Simulation summary

## Hf₃Ti₂S₁₀ (#12)
PET-MAD-S 1.6+D3(BJ) (machine-learned potential) results
bulk elastic modulus: 39 GPa

## Cs₂IrFCl₅ (#107), neutral fluorine interstitial, periodic cell with 36 atoms
r2SCAN meta-GGA results
largest atomic shift in the host crystal: 3.138 Å

## In₄AlP₂Sb₃ (#5), (100) surface, t_film = 14.6 Å
HSE12s+SOC results
IP: 4.52 eV

## PbCrO4 (I41/a)
DFT (PBEsol) results
hole eff. mass (directional harmonic avg.): 0.983 m_0

## MnCo₂Ge (#139)
r2SCAN+rVV10 results
net spin moment: 1.26 Bohr magnetons per atom
observed: MnCo2Ge (Fm-3m): saturation moment per atom = 1.245 μB (5 K, SQUID magnetometry)

## BaPtIn5 (P4/mmm), neutral In vacancy (3-fold site), 28-atom cell
DFT-LDA results
electronic density of states near the Fermi level (within about 0.4 eV): 0.433 states/eV per atom

## ScAsSe (#62), (001) surface, t_film = 9.0 Å
r2SCAN meta-GGA results
CBM depth below vacuum: 4.56 eV

## SrIr₂SnSb (#129), arsenic substituting for tin, doped with 25% arsenic
DFT (PBEsol) results
electronic density of states near the Fermi level (within about 0.4 eV): 0.553 states/eV per atom